Computed values

| crystal | space group | system | functional | remark | result | experimental value |
|---|---|---|---|---|---|---|
| Pr3Au4Si4 | Immm, #71 | - | DFT-r2SCAN | - | average formation energy E_f for a vacancy set 1.53 eV | - |
| Ag2BeGeSe4 | I-4, #82 | neutral Ag vacancy (VAg), silver-rich environment | DFT-r2SCAN | - | defect formation enthalpy ΔH_f 0.68 eV | - |
| Bi2MgTiO6 | R3, #146 | - | r²SCAN+rVV10 | - | hole polaron level above the VBM 1.25 eV; E_ST (hole) 0.52 eV | - |
| Zr4Ir2N (2 1 0) surface | Fd-3m, #227 | - | DFT-r2SCAN | - | E_surf 2.19 J/m² | - |
| Sr5Ga6O14 (1 1 1) surface | P21/c, #14 | - | DFT-r2SCAN | - | E_surf 0.98 J/m² | - |
| ZnZr8N4 | I4/m, #87 | - | DFT-r2SCAN | - | modulus of elasticity in shear 70 GPa; Young modulus 182 GPa | - |
| LaOS | Cmce, #64 | - | G0W0 with spin-orbit coupling | - | calculated energy gap 3.05 eV | band gap = 2.56 eV (powder, diffuse reflectance) |
| barium tetragermanate-type BaSi4O9 | P321, #150 | - | DFT-HSE06 | - | calculated minimum direct band gap 6.45 eV; calculated band-gap energy (incl. SOC) 6.45 eV | - |
| HgPt2S3 | P-3m1, #164 | neutral S vacancy (VS), sulfur-rich environment | DFT-r2SCAN | - | defect formation enthalpy ΔH_f 2.33 eV | - |
| Zr3GeN | Cmcm, #63 | - | DFT-r2SCAN | - | surface energy of the most stable facet and termination 1.62 J/m²; WF of the most easily formed facet in its most stable termination 3.77 eV | - |
| AgZn2O(BO3) | P21/c, #14 | - | DFT-HSE06 | - | calculated energy gap 2.65 eV | - |
| FeCo4Al | C2/m | - | r²SCAN+rVV10 | - | ΔE_f -0.20 eV atom⁻¹ | - |
| TiWC2 | R-3m, #166 | - | DFT-r2SCAN | - | modulus of elasticity in shear 230 GPa; Young modulus 557 GPa | - |
| AgMg2GaTe4 | I-4 | - | DFT-HSE06 | - | ΔE_f -0.71 eV atom⁻¹ | - |
| CdInPSe | R3m | Na on Cd's site | r²SCAN+rVV10, against HSE06's band edges | - | deepest defect transition level, from the nearer of the VBM and CBM 0.40 eV; E_A − E_V of the dopant 0.40 eV | - |
| Rh4In3Ga (1 0 4) surface | P4/mmm, #123 | - | RPBE | - | DFT-RPBE adsorption energy E_ad of molecularly adsorbed O2 -0.84 eV | - |
| Sr4CaO5 | I4/m, #87 | - | DD-RSH-CAM with spin-orbit coupling | - | calculated smallest vertical gap relative to the band gap E_g, both from DD-RSH-CAM 0.09 eV | - |
| MgAg5Zn4 | P4/mmm, #123 | neutral Zn vacancy (VZn) | DFT-r2SCAN | - | total magnetic moment change ΔM upon vacancy formation 0.00 μB | - |
| Sc11Ni4Cu9 | P4/mmm, #123 | - | r²SCAN+rVV10 | - | magnetization M 0.00 μ_B/atom | - |
| HfNbSn | I4/mmm, #139 | - | DFT-r2SCAN | - | ΔE_f -0.35 eV atom⁻¹ | - |
| Ag8MgZn15Al8O32 | I-4, #82 | - | r²SCANh | - | calculated band-gap energy (incl. SOC) 1.65 eV; density 5.59 g cm⁻³; energy above the lowest-energy combination of other phases 90 meV atom⁻¹ | - |
| MgNi2 | Fd-3m | (210) surface | r²SCAN+rVV10 | - | work function Φ 4.16 eV | - |
| hexagonal BiPO4 | P3121 | - | r²SCAN+rVV10 | - | modulus of elasticity in shear 45 GPa; Young modulus 112 GPa | - |
| Ti6AuZn | Pm-3, #200 | - | DFT-r2SCAN | - | K_0 129 GPa | - |
| Pt5Ge | C2/m | interstitial F | DFT-r2SCAN | with the framework broken | F–host binding energy for a single guest atom -0.73 eV | - |
| Co2P5O16 | P2/c | - | DFT-r2SCAN | - | modulus of elasticity in shear 46 GPa; Young modulus 110 GPa | - |
| MnSiO3 | C2/c | - | r²SCAN+U | - | ΔE_f -2.71 eV atom⁻¹ | MnSiO3 (rhodonite, P-1): formation enthalpy = -1320.9 kJ/mol (298.15 K) |
| HfN | P63/mmc, #194 | - | revTPSS | - | volume per atom 11.6 Å³/atom | HfN (Fm-3m): volume = 11.53 Å³/atom (diffraction) |
| LaTh4N5 (3 1 0) surface | I4/m, #87 | - | r²SCAN+rVV10 | - | E_surf 1.29 J/m² | - |
| Na12Cd7In | Cm, #8 | - | r²SCAN+rVV10 | - | volume per atom 28.5 Å³/atom | - |
| K2ZrO3 (0 1 1) surface | Pnma, #62 | - | DFT-r2SCAN | - | E_surf 0.42 J/m² | - |
| Sr3Ga2P4 | C2/c, #15 | - | r²SCAN+rVV10 | - | K_0 56 GPa | - |